Computed values

Calculations on CaN₃SrV in C2/c (without spin polarization) with r2SCAN yield a ΔEf of -1.40 eV atom⁻¹.

With r2SCAN0, we obtain for ClLi in P6₃/mmc a cell volume per atom of 16.5 Å³ per atom. As measured, ClLi (Fm-3m) has a volume of 17.00 Å³/atom (diffraction).

Calculations on B₂Ca₅Pb₂Rh₉ in P6̄m2 with the learned potential PET-MAD, at its own relaxed structure and not DFT's yield an equilibrium volume predicted by a machine-learned interatomic potential of 17.49 Å³ per atom, an E_f (MLIP energies, MLIP-relaxed geometries) of -0.581 eV atom⁻¹ and a machine-learned force field energy above the hull of competing phases at MLFF-optimised geometries of -16 meV/atom.

Calculations on BaBe₂P₂ in I4/mmm with HSE06 yield a cell volume per atom of 17.9 Å³ per atom.

Calculations on B₃Ca₂H₁₃ in C2 with PBE0 yield an electronic band gap at the PBE0 level of 6.07 eV.

Calculations on NiO₆Sr₂Te in I4/m with r2SCAN yield a mass per unit volume of 6.15 g/cm^3, an energy relative to the most stable decomposition products of -35 meV/atom and an E_coh per atom of 4.89 eV atom⁻¹. In the lab, NiO6Sr2Te (monoclinic distorted perovskite, C2/m) shows a density of 6.15 g/cm³ (X-ray density, X-ray diffraction).

With r2SCAN+U, we obtain for CoPa2O6 in P-3m1 a compression modulus of 183 GPa.

With r2SCAN+rVV10, we obtain for UOCl3 in P42/mnm a calculated direct gap Eg^dir of 1.34 eV.

Calculations on As₂LaLi₂ in I4/mmm with PBE yield a magnetic moment per atom of 0.00 μB per atom.

Calculations on NaNb₂O₄ in Pmm2 (without spin polarization) with r2SCAN yield a mass per unit volume of 5.00 g/cm^3, an E_coh per atom of 6.18 eV atom⁻¹ and a N(EF) of 0.142 per eV per atom.

With r2SCAN, we obtain for HKO₆P₂ in P1 a calculated direct gap Eg^dir of 6.41 eV.

Calculations on FeMgMo₂O₈ in P2 with r2SCAN+U yield a mass per unit volume of 5.02 g/cm^3.

With r2SCAN+U, we obtain for CoB2O4 in I-4 a ΔEf of -2.26 eV atom⁻¹.

With vdW-DF3-opt2, we obtain for Ba2N in R-3m a ΔEf of -0.60 eV atom⁻¹.

With PBE, we obtain for AlGeNi in F4̄3m a magnetic moment per atom of 0.00 μB per atom.

Calculations on HgO₂Sr in R3̄m with an optimally tuned hybrid (PBE-based, with a spin-orbit correction) yield a calculated direct–fundamental bandgap difference (optimally tuned hybrid functional) of 0.21 eV.

Calculations on Cs2MnCl6 in Fm-3m with PBE yield a site magnetic moment (max.) of 2.75 μB, a magnetic polarization J of 0.00 T and a lowest energy among non-FM spin configurations, referenced to FM of -1 meV per magnetic atom.

Calculations on ordered Ba₀.₅Sr₀.₅P₂N₄ in Imm2 with r2SCAN yield a compression modulus of 141 GPa.

With HSE06, we obtain for Cl₆CuInRb₂ in P3̄m1 a calculated direct gap Eg^dir of 2.86 eV.

Calculations on SrAlSbTe4 in P-1 with r2SCAN yield a cell volume per atom of 38.0 Å³ per atom.

Calculations on FLuO in F4̄3m with r2SCAN yield a high-frequency dielectric constant ε∞ (r2SCAN) of 3.39.

Calculations on Ca₂Mn₃O₈ in R3̄m with a Pourbaix diagram (r2SCAN+rVV10, with tabulated energies of ions and oxides) yield a max. dissolved or volatilized atom fraction (O and H not counted, pH 14, E = 0.6 to 1.5 V) of 100 %, a Pilling–Bedworth ratio for the O-containing solids formed at the material's least stable point from 0.6 to 1.5 V at pH 14 of 0.0 and a worst-case Pourbaix instability (pH = 14, E = 0.6 to 1.5 V) of 0.16 eV atom⁻¹.

With r2SCAN+rVV10, we obtain for CoNa₂O₃ in Cmc2₁ a calculated direct gap Eg^dir of 1.15 eV.

Calculations on COTi₂ in R3̄m with PBE yield a cell volume per atom of 10.1 Å³ per atom.

Calculations on Lu4Cu6S9 in P-1 with r2SCAN yield a ΔEf of -1.33 eV atom⁻¹.

Calculations on InLiP₂Se₆ in P3̄1c with HSEsol yield a cell volume per atom of 24.1 Å³ per atom.

Calculations on Ba2CuSbO6 in P4/mmm with r2SCAN yield a site magnetic moment (max.) of 0.82 μB, a magnetic polarization J of 0.00 T, an abs(P(EF)) of 0.0 % and a lowest energy among non-FM spin configurations, referenced to FM of -66.8 meV per magnetic atom.

With r2SCAN, we obtain for CsKCoO3 in Ama2 a cell volume per atom of 19.9 Å³ per atom.

With PBE, we obtain for ScPt2Al4 in P4/mmm an energy relative to the most stable decomposition products of 14 meV/atom.

With r2SCAN, we obtain for BFe₃ in Cmcm a site magnetic moment (max.) of 2.73 μB, a magnetic polarization J of 2.13 T, an abs(P(EF)) of 15 % and a lowest energy among non-FM spin configurations, referenced to FM of 131 meV per magnetic atom. Measurements on BFe3 (phase not stated) find a saturation magnetisation of 1.558 T (293 K).

Calculations on 12R-PbI2 in R-3m with HSE06 yield a calculated Eg of 2.94 eV. Experiment gives PbI2 (P-3m1) a band gap of 2.3 eV.

Calculations on FeNiP in P6̄2m (double counting: fixed, kelvin: 600) with PBEsol+DMFT at 600 K with a fixed double counting, paramagnetic yield a band gap of the paramagnetic state from DMFT of 0.0 eV, a ratio of the DMFT effective mass to the band mass of 2.9, a DMFT electronic specific heat coefficient per formula unit of 36.1 mJ/(mol K²), a largest long-lived local moment along one axis in paramagnetic DMFT of 1.2 μB and a max. local √⟨m_z²⟩ (DMFT) of 2.07 μB.